DFT results

| Crystal | Space group | Functional | Result | expt. |
|---|---|---|---|---|
| Rh3SBr7 | P3m1 | HSE06 | calculated minimum vertical gap between the valence and conduction bands 2.18 eV | - |
| Cs2BIBr6 | C2/c | HSE06 | calculated minimum vertical gap between the valence and conduction bands 3.61 eV | - |
| CaNiO2 | R-3m | r2SCAN+U | calculated minimum vertical gap between the valence and conduction bands 4.02 eV | - |
| YI3 | R-3 | HSE06 | calculated minimum vertical gap between the valence and conduction bands 3.93 eV; calculated band gap including spin-orbit coupling 3.34 eV | - |
| Ba2La2MgW2O12 | R-3 | HSE06 | calculated minimum vertical gap between the valence and conduction bands 4.90 eV | - |
| KNO3 | P6322 | HSE06 | calculated minimum vertical gap between the valence and conduction bands 5.04 eV | - |
| TiOF2 (titanium oxyfluoride) | Cc | HSE06 | calculated minimum vertical gap between the valence and conduction bands 4.81 eV | - |
| RbIF2 | Pnnm | HSE06 | calculated minimum vertical gap between the valence and conduction bands 4.18 eV | - |
| SrMg2Al2N4 | P4/m | r²SCAN | calculated minimum vertical gap between the valence and conduction bands 3.24 eV | - |
| SbO(OH) | P21 | HSE06 | calculated minimum vertical gap between the valence and conduction bands 4.51 eV | - |
| SrPoO3 | R3c | HSE06 | calculated minimum vertical gap between the valence and conduction bands 3.00 eV; calculated density 6.61 g/cc; decomposition energy ΔEd (compound minus competing phases) 15 meV per atom | - |
| Rb3BN2 | C2/c | r²SCAN | calculated minimum vertical gap between the valence and conduction bands 1.98 eV | - |
| glaserite-type thallium molybdate | P-3m1 | HSE06 | calculated minimum vertical gap between the valence and conduction bands 4.05 eV | - |
| RbTlMg3Te4 | P2 | HSE06 | calculated minimum vertical gap between the valence and conduction bands 2.72 eV | - |
| Ge11Si3 | R3 | HSE06 | calculated minimum vertical gap between the valence and conduction bands 1.61 eV | - |
| NbON (niobium oxynitride) | I41md | HSE06 | calculated minimum vertical gap between the valence and conduction bands 2.48 eV | NbON (P21/c): band gap 2.1 eV (film) |
| γ′-vanadium(V) oxide | - | HSE06 | calculated minimum vertical gap between the valence and conduction bands 3.31 eV | V2O5 (Pmmn): smallest direct gap 2.3 eV (powder, diffuse reflectance) |
| Ba6HgSn3Ta2O18 | I4/m | HSE06 | calculated minimum vertical gap between the valence and conduction bands 2.38 eV; calculated band gap including spin-orbit coupling 2.33 eV | - |
| CaZn(SeO3)2 | P21/c | HSE06 | calculated minimum vertical gap between the valence and conduction bands 5.58 eV | - |
| CaGa2O4 (calcium gallate) | Fd-3m | HSE06 | calculated minimum vertical gap between the valence and conduction bands 4.60 eV; calculated density 4.94 g/cc; decomposition energy ΔEd (compound minus competing phases) 102 meV per atom | - |
| CsCo2NbSe6 | C2 | HSE06 | calculated minimum vertical gap between the valence and conduction bands 1.11 eV | - |
| ordered Hg0.5Zn0.5Te | P-4m2 | r2SCAN+rVV10 | calculated minimum vertical gap between the valence and conduction bands 0.51 eV | - |
| Cs3Bi2Br9 (cesium bismuth bromide) | P-3m1 | HSE06 | calculated minimum vertical gap between the valence and conduction bands 3.14 eV | optical gap 2.6 eV (trigonal layered perovskite derivative, powder, UV-vis diffuse reflectance) |
| Ag2IrNbS4 | R3m | HSE06 | calculated minimum vertical gap between the valence and conduction bands 1.50 eV | - |